Formula; Space group; Case; Method; Remark; Top optical phonon [cm-1]; experimental value
BaCaMn₂O₆; Fm3̄m; -; PET-OMat-S (machine-learned potential); "not the ground state; without LO-TO splitting"; 576; -
Sr₂ZnN₂; I4/mmm; (001)-plane biaxial strain: +2%; DFT-PBEsol; without LO-TO splitting; 671; -
TaW; Cmmm; uniaxially strained by -4.5% along [010]; EAM (force field); without LO-TO splitting; 192; -
rutile tin dioxide; P4₂/mnm; -; DFT-PBEsol; without LO-TO splitting; 734; highest zone-centre phonon 779.2 cm⁻¹ (rutile, powder, Raman)
3R-WS2; R3m; -2% biaxial strain in the (10-10) plane; GFN1-xTB (tight binding); without LO-TO splitting; 451; unstrained WS2 (P63/mmc): highest zone-centre phonon 438.3 cm⁻¹ (powder, 300 K, infrared reflectance)
NiAl₂; P3̄m1; (0001) biaxial strain, ε∥ = +1.5%, ε⊥ = 0; DFT (r2SCAN); without LO-TO splitting; 358; -
NbWSe₄; P6̄m2; (0001) biaxial strain, ε∥ = -3.6%, ε⊥ = 0; PBE+D3(BJ); without LO-TO splitting; 334; -
gallium nitride; -; (112̄0) biaxial strain, ε∥ = +3%, ε⊥ = 0; MACE-MPA-0+D3(BJ) (machine-learned potential); without LO-TO splitting; 622; unstrained GaN (P63mc): highest zone-centre phonon 692 cm⁻¹ (300 K, inelastic x-ray scattering)
ScInN₂; P4/mmm; uniaxially strained by +2% along [001]; SevenNet-0 (machine-learned potential); without LO-TO splitting; 425; -
PbSi₂Ge₃; I4̄m2; -; MACE-MPA-0 (machine-learned potential); without LO-TO splitting; 301; -
K₃Cl₂Br; P3̄m1; -; DFT-PBE; without LO-TO splitting; 121; -
MgCdF₄; Cmmm; (010)-plane biaxial strain: -3%; DFT-PBEsol; without LO-TO splitting; 567; -
InGaN₂; P3m1; (0001)-plane biaxial strain: +2%; GFN1-xTB (tight binding); without LO-TO splitting; 456; -
CsCl-type CsI; Pm-3m; -; DFT (LDA); without LO-TO splitting; 68; highest zone-centre phonon 63.71 cm⁻¹ (measured phonon dispersion)
GeSi₃; R3m; under 1 GPa; Tersoff (force field); without LO-TO splitting; 525; Si0.75Ge0.25 (diamond-type random alloy, Fd-3m): highest zone-centre phonon 502 cm⁻¹ (film, 300 K, Raman scattering)
Al₃As₂Sb; I4̄m2; (001)-plane biaxial strain: -2%; DFT-PBE; without LO-TO splitting; 370; -
Hg₂ZnTe₃; C2; (100)-plane biaxial strain: +2%; DFT-PBEsol; without LO-TO splitting; 193; -
Pt5Ge2Si3; P4/mmm; -; SevenNet-0 (machine-learned potential); "doubtful: it relaxed to a cell whose proportions differ from the given one's by over 8%; without LO-TO splitting"; 323; -
HgZnSeTe; R3m; -2% biaxial strain in the (10-10) plane; DFT-PBEsol; without LO-TO splitting; 184; -
SnSi9; Cm; -; PET-OMat-S (machine-learned potential); without LO-TO splitting; 494; -
silica; I4₁/amd; [100] axis strained by -2.4%, remaining dimensions unchanged; SevenNet-0+D3(BJ) (machine-learned potential); without LO-TO splitting; 988; unstrained SiO2 (rutile (stishovite), P42/mnm): highest zone-centre phonon 967 cm⁻¹ (Raman scattering)
RuCuAl; F4̄3m; (111) biaxial strain, ε∥ = +3%, ε⊥ = 0; PET-MAD-S 1.6 (machine-learned potential); without LO-TO splitting; 260; -
vacancy-ordered double perovskite rubidium hexachlorotitanate; Fm3̄m; keeping the K₂TiCl₆ lattice; DFT-PBEsol; without LO-TO splitting; 334; -
Co₃AgCuIn; P3m1; -; MACE-MPA-0 (machine-learned potential); without LO-TO splitting; 216; -